Within r²SCAN+U+rVV10 shifted to the HSE06 gap, PbMnCl6 in No. 15 is found to have a static refractive index n(0) of 2.30, a high-frequency dielectric constant of 5.28, a refractive index at a wavelength of 589 nm of 2.84, a Δn(λ → ∞) of 0.053, a refractive-index anisotropy at 589 nm of 0.437 and an energy at which direct absorption first reaches 1 per micrometre of 2.07 eV.
Within r2SCAN meta-GGA, LuIrSi in No. 62 is found to have a mean imaginary dielectric constant ε₂ due to interband transitions at wavelengths of 800 to 2500 nm of 20.
Within r²SCAN+U shifted to the HSE06 gap, Sr2GdWO6 in No. 12 is found to have a calculated onset–gap separation (E_onset − E_gap) of 1.44 eV, an energy at which direct absorption first reaches 10 per micrometre of 3.99 eV, an absorption coefficient at 589 nm from direct transitions of 0.33 per μm and an ideal solar cell efficiency for a 0.5 μm thick absorber with direct absorption only of 9.2 %.
Within r2SCAN meta-GGA, La2Zn3Ge in No. 25 is found to have a bulk modulus B of 66 GPa.
Within r²SCAN shifted to the HSE06 gap, CaYO2Cl in C2/m is found to have a n (λ = 589 nm, E at 28° to c) of 1.79, a refractive index for 589 nm light polarised at an angle of 19° to the a-axis of 1.82 and a refractive index n along [010] at λ = 589 nm of 1.82.
Within r2SCAN meta-GGA, SrLa2O4 in No. 227 is found to have a mean Bader atomic volume of strontium of 21.7 Å3, a mean Bader atomic volume of lanthanum of 19.2 Å3 and a mean Bader atomic volume of oxygen of 19.3 Å3.
Within r2SCAN meta-GGA, NaBaZrF7 in No. 62 is found to have a me* along b of 6.3 m0.
Within r2SCAN meta-GGA, Ag8Al2Sn in No. 12 is found to have a mean Bader atomic volume of silver of 18.5 Å3, a mean Bader atomic volume of aluminum of 11.6 Å3 and a mean Bader atomic volume of tin of 20.3 Å3.
C12H16CaN12O16Rb2 in C2/m was studied in r²SCAN+rVV10, where its electric field gradient Vzz at Rb equals -0.49 ×10²¹ V/m², its asymmetry parameter η of the Rb EFG tensor equals 0.59, its abs(CQ) for Rb equals 1.59 MHz, its highest nuclear quadrupole resonance frequency of rubidium equals 0.841 MHz, its electric field gradient Vzz at Ca equals 1.98 ×10²¹ V/m² and its asymmetry parameter η of the Ca EFG tensor equals 0.68.
Ti9Fe2Ru18B8 in No. 127 was studied in r2SCAN meta-GGA, where its plasma frequency equals 1.35 eV, its rms Fermi velocity ⟨v_F²⟩^(1/2) equals 1.81 ×10⁵ m/s, its bulk resistivity × electron mean free path equals 51.8 ×10⁻¹⁶ Ω m², its minimum plasma energy ħω_p equals 0.90 eV, its maximum Drude plasma frequency equals 1.96 eV and its figure of merit ρλ along the optimal transport axis equals 25.0 ×10⁻¹⁶ Ω m².
Ba4TeSeS2 in No. 10 was studied in HSE06 hybrid DFT, where its calculated band gap Eg equals 2.53 eV.
Within r2SCAN meta-GGA, CaPtGa2 in No. 63 is found to have a mean Bader atomic volume of calcium of 13.3 Å3, a mean Bader atomic volume of platinum of 25.9 Å3 and a mean Bader atomic volume of gallium of 18.5 Å3.
Ti2GaAl5 in No. 55 was studied in r2SCAN meta-GGA, where its second-order elastic constant C44 equals 81.5 GPa, its second-order elastic constant C55 equals 81.5 GPa and its second-order elastic constant C66 equals 68.3 GPa.
Within HSE06 hybrid DFT, C2H2Cu3I2N3 in No. 13 is found to have a calculated band gap Eg of 3.63 eV.
Ba6RhPdAu in P-31c was studied in r2SCAN meta-GGA, where its electric field gradient Vzz at Ba equals -6.40 ×10²¹ V/m², its asymmetry parameter η of the Ba EFG tensor equals 0.68, its abs(CQ) for Ba equals 36.5 MHz, its highest nuclear quadrupole resonance frequency of barium equals 19.6 MHz, its electric field gradient Vzz at Rh equals -0.53 ×10²¹ V/m² and its asymmetry parameter η of the Rh EFG tensor equals 0.00.
La3Fe2Ga9 in No. 71 was studied in r2SCAN meta-GGA, where its modulus of rigidity (G) equals 48.0 GPa, its Young modulus equals 119 GPa, its Poisson ratio (ν) equals 0.24, its crystal density equals 7.01 g/cm3, its bulk modulus under hydrostatic loading equals 74.2 GPa and its universal elastic anisotropy index equals 0.42.
Within r2SCAN meta-GGA, La2MnN4 in No. 62 is found to have a magnetic moment per atom of 0.14 μ_B/atom.
RbGdMo2O8 in No. 164 was studied in r2SCAN meta-GGA, where its rubidium 4p occupation number per atom equals 6.0, its occupied Rb 4p band center relative to the valence band maximum equals -7.93 eV, its gadolinium 5d occupation number per atom equals 1.1, its occupied Gd 5d band center relative to the valence band maximum equals -2.33 eV, its gadolinium 4f occupation number per atom equals 7.1 and its occupied Gd 4f band center relative to the valence band maximum equals -1.60 eV.
C10H15NO3 in No. 4 was studied in r²SCAN+rVV10 shifted to the HSE06 gap, where its energy at which direct absorption first reaches 1 per micrometre equals 6.18 eV, its calculated onset–gap separation (E_onset − E_gap) equals 0.00 eV, its energy at which direct absorption first reaches 10 per micrometre equals 6.24 eV, its absorption coefficient at 589 nm from direct transitions equals 0.00 per μm and its ideal solar cell efficiency for a 0.5 μm thick absorber with direct absorption only equals 0.0 %.
Within r2SCAN meta-GGA, Cs2RbPa2O7 in No. 139 is found to have an unscreened Drude plasma energy of 1.56 eV, a lowest principal unscreened plasma frequency of 0.66 eV, a lowest-energy plasmon of 0.99 eV, a transparency bandwidth above the plasmon resonance of 3.31 eV, a percentage of solar radiation absorbed by an opaque slab of 84 % and a light transmittance τv of a 10 nm layer of 91 %.
Ba6AuGa2N in P21/c was studied in r2SCAN meta-GGA, where its magnetic moment per atom equals 0.20 μ_B/atom.
Within HSE06 hybrid DFT, SnSbF5 in No. 9 is found to have a calculated minimum direct band gap of 5.05 eV, a calculated band gap including spin-orbit coupling of 4.69 eV and a calculated minimum direct band gap with spin-orbit coupling of 5.00 eV.
Within r2SCAN meta-GGA, KSb(NO3)F3 in No. 61 is found to have a potassium 3p occupation number per atom of 6.0, an occupied K 3p band center relative to the valence band maximum of -10.93 eV, an antimony 5s occupation number per atom of 1.7, an occupied Sb 5s band center relative to the valence band maximum of -5.19 eV, an antimony 5p occupation number per atom of 1.2 and an occupied Sb 5p band center relative to the valence band maximum of -3.78 eV.
Within r2SCAN meta-GGA, Yb2RuOsO6 in No. 12 is found to have a magnetic moment per atom of 0.40 μ_B/atom.
YTiNbO6 in No. 163 was studied in r2SCAN meta-GGA, where its me* in the ab plane equals 4.4 m0 and its electron effective mass along the c axis equals 5.8 m0.
Measurements on MnO2 (P42/mnm) find an ordered moment of 2.34 μB (for Mn). MnO2 in Pbcn was studied in HSE06 hybrid DFT, where its size of the largest magnetic moment inside any manganese atomic sphere equals 2.55 μB.
Within r2SCAN meta-GGA, Ti6Ir5Pd in No. 12 (remark: metallic, and in good metals electrons carry most of the heat) is found to have a K/G of 2.61, a longitudinal acoustic velocity of 5.24 km s⁻¹, a transverse wave speed cT of 2.64 km s⁻¹, a Debye sound velocity vD of 2.96 km s⁻¹, a Debye characteristic temperature of 357 K and an amorphous limit of the lattice thermal conductivity of 0.96 W/m·K.
AgAu3Si in No. 38 was studied in r2SCAN meta-GGA, where its interband ε2 at 0.5 eV equals 98, its interband ε2 at 0.75 eV equals 87, its interband ε2 at 1 eV equals 53, its interband ε2 at 1.25 eV equals 35, its interband ε2 at 1.5 eV equals 25 and its interband ε2 at 2 eV equals 18.
MnSn2F6 in No. 15 was studied in r²SCAN+U+rVV10 shifted to the HSE06 gap, where its static refractive index n(0) equals 1.68, its high-frequency dielectric constant equals 2.83, its refractive index at a wavelength of 589 nm equals 1.72, its Δn(λ → ∞) equals 0.017, its refractive-index anisotropy at 589 nm equals 0.021 and its Abbe's number equals 28.
Sr3MgRu2O9 in No. 14 was studied in r2SCAN meta-GGA, where its mh* along b equals 3.0 m0, its hole effective mass along the c axis equals 3.7 m0 and its effective hole mass parallel to a equals 9.0 m0.
Ac2Au4ZnSi3 in P-4m2 was studied in r2SCAN meta-GGA, where its volume-normalized absorption cross section of a small nanosphere in water (400–700 nm) equals 17 μm²/μm³ and its volume-normalized absorption cross section of a small nanosphere in water (700–1350 nm) equals 7.9 μm²/μm³.
Mg8Ir2Zn in C2/m was studied in r2SCAN meta-GGA, where its reflectivity (450 nm) equals 63 %, its reflectivity (550 nm) equals 66 %, its reflectivity (633 nm) equals 64 % and its reflectivity (650 nm) equals 64 %.